Calculated properties

* pyrochlore Sn₂Ta₂O₇: SCAN E_form -2.33 eV atom⁻¹
* orthorhombic cesium lead bromide in Pnma: r²SCAN-L E_form -1.46 eV atom⁻¹
* ScAu2 in I4/mmm: PBE0 E_form -0.85 eV atom⁻¹; vs measured: formation enthalpy -250.2 kJ/mol, or -0.8644 eV/atom (high-temperature direct synthesis calorimetry)
* SnP₂S₆ in R3: LAK E_form -0.35 eV atom⁻¹
* antifluorite sodium telluride, lattice parameters and atomic positions from r2SCAN+rVV10: RPA E_form -1.16 eV atom⁻¹; vs measured: formation enthalpy -84 kcal/mol, or -1.21 eV/atom (298 K)
* Be₃Al₂Si₆O₁₈ (beryllium aluminum silicate) in P6/mcc: revTPSS E_form -2.87 eV atom⁻¹; vs measured: formation enthalpy -9007 kJ/mol (beryl, 298 K)
* orthorhombic silver sulphate in Fddd: MACE-MPA-0 (a learned potential that was trained on PBE), at its own relaxed structure and not DFT's E_form -0.81 eV atom⁻¹; vs measured: formation enthalpy -170.5 kcal/mol (298 K)
* NaInTe₂ in I4/mcm: r²SCAN+rVV10, corrected for spin-orbit coupling E_form -0.72 eV atom⁻¹
* tetragonal barium peroxide in I4/mmm: r²SCAN0 E_form -2.07 eV atom⁻¹; vs measured: formation enthalpy -629.7 kJ/mol, or -2.175 eV/atom (298 K)
* alpha-tungsten hexachloride: HSE06+D3 E_form -0.94 eV atom⁻¹; vs measured: formation enthalpy -602.5 kJ/mol (298 K)
* garnet-type Co₃Al₂Si₃O₁₂: revPBE+D3 (remark: D3 may have made this false) E_form -2.13 eV atom⁻¹
* MoBr3 in Pmmn: HSEsol E_form -0.80 eV atom⁻¹; vs measured: MoBr3 (phase not stated): formation enthalpy -284 kJ/mol (298 K)
* BaMnF₄ (barium manganese fluoride) in Cmc2₁: RPBE E_form -3.07 eV atom⁻¹
* Cr3Si-type triniobium aluminide: r²SCAN+D3 E_form -0.22 eV atom⁻¹; vs measured: formation enthalpy -77 kJ/mol (powder, 298 K, Knudsen effusion vapour pressure)
* MgO in Fm-3m: r²SCAN+D4 E_form -3.02 eV atom⁻¹; vs measured: formation enthalpy -146 kcal/mol, or -3.17 eV/atom (rock salt)
* orthorhombic perovskite neodymium scandate: vdW-DF-cx E_form -3.65 eV atom⁻¹